First-principles data

crystal  space group  case  method  result  observed
defect chalcopyrite cadmium aluminum sulfide  I-4  -  HSE06@PBE  theoretical band gap 3.85 eV  band gap 3.82 eV (single crystal, 295 K, transmittance and reflectance)
AlFe14Mn  Cmmm  -  MACE-MPA-0 (machine-learned potential)  volume 11.8 Å³ per atom  -
Sb3Cl14Br  I4/m  -  HSE06  volume 32.3 Å³ per atom  -
barium copper tin sulfide  I222  P = 4 GPa  r2SCAN  volume 22.0 Å³ per atom  -